Calculated properties

[PBEsol+D3(BJ)] cubic Laves phase Ir2Sc, with the lattice vectors of UIr2: DOS within ~0.2 eV of EF = 0.732 states/eV per atom, isotropic shear modulus μ (Hill approximation) = 105.1 GPa, VRH Young's modulus = 270.4 GPa, c11 = 312.9 GPa, c12 = 158.8 GPa, c44 = 129.5 GPa
[r2SCAN meta-GGA] trigonal MoW4TaAs6 (P3m1, #156), uniaxial ε_[0001] = +1.6%, ε⊥ = 0: DOS within ~0.4 eV of EF = 1.000 states/eV per atom, strain energy Es = 5.098 meV per atom, applied uniaxial stress (σ > 0 for tension) = 5.615 GPa
[PET-OMAD-S (machine-learned potential)] dhcp Al (P6_3/mmc, #194): mean atomic volume = 16 A^3/atom; vs observed: Al (Fm-3m): volume = 16.60 Å³/atom (diffraction)
[PBEsol+DMFT] tetragonal FeNaP (P4/nmm, #129), at 4.5 GPa: calculated Eg = 0.0 eV
[r2SCAN meta-GGA] monoclinic TaWSiGe3 (C2, #5): mean atomic volume = 15 A^3/atom
[r2SCAN meta-GGA] orthorhombic Ag3RbBr6 (Cmmm, #65): density = 4.801 g/cc, mean distance to the closest neighbouring atom = 2.684 Å, lattice parameter a = 9.792 Å, lattice constant b = 14.48 Å, unit cell dimension c = 4.333 Å, d_avg (Br site to first-shell neighbours) = 2.749 Å
[DFT (PBEsol)] CaCd2S3 (C2/m): density = 4.861 g/cc, mean distance to the closest neighbouring atom = 2.699 Å, lattice parameter a = 6.729 Å, lattice constant b = 11.66 Å, unit cell dimension c = 6.672 Å, lattice parameter β (conventional cell) = 109.5 degrees
[r²SCAN-L] tetragonal GaSe (I4/mmm, #139): mean atomic volume = 21 A^3/atom; vs observed: GaSe (P63/mmc): volume = 24.13 Å³/atom (diffraction)